{"compound": "ordered MnSe0.5Te0.5", "space_group": "No. 187", "method": "DFT (PBE)", "remark": "not the ground state", "mean carrier speed at the Fermi energy [10⁵ m/s]": 3.637, "spin polarization ratio near the Fermi energy [%]": 7.64, "maximum site-projected spin moment [μ_B]": 3.911}
{"compound": "NiCu", "space_group": "No. 187", "method": "DFT (PBEsol)", "mean carrier speed at the Fermi energy [10⁵ m/s]": 3.566, "total energy with respect to the P4/nmm structure [meV per atom]": 11.08}
{"compound": "bcc Ni", "measured": "Ni (Fm-3m): ordered moment = 0.6 μB (for Ni, reduced to saturation at 0 K)", "method": "DFT (PBE)", "mean carrier speed at the Fermi energy [10⁵ m/s]": 2.668, "spin polarization ratio near the Fermi energy [%]": -64.67, "maximum site-projected spin moment [μ_B]": 0.541, "ΔE vs. FCC [meV per atom]": 91.91}
{"compound": "Se", "space_group": "No. 12", "method": "DFT (PBEsol)", "mean carrier speed at the Fermi energy [10⁵ m/s]": 5.963}
{"compound": "NiAs-type NiTe", "space_group": "P63/mmc", "system": "-1.5% biaxial strain in the (0001) plane, other dimensions held", "method": "DFT (PBE)", "remark": "doubtful", "mean carrier speed at the Fermi energy [10⁵ m/s]": 5.004}
{"compound": "sc As", "method": "DFT (r2SCAN)", "remark": "doubtful", "mean carrier speed at the Fermi energy [10⁵ m/s]": 16.43}
{"compound": "CrCo3", "space_group": "No. 166", "method": "DFT (PBE)", "mean carrier speed at the Fermi energy [10⁵ m/s]": 2.570, "spin polarization ratio near the Fermi energy [%]": -27.71, "maximum site-projected spin moment [μ_B]": 1.620}
{"compound": "TiCoMoAl", "space_group": "No. 216", "system": "at the lattice parameters of TiWMoAl", "method": "revTPSS", "remark": "doubtful", "mean carrier speed at the Fermi energy [10⁵ m/s]": 2.645}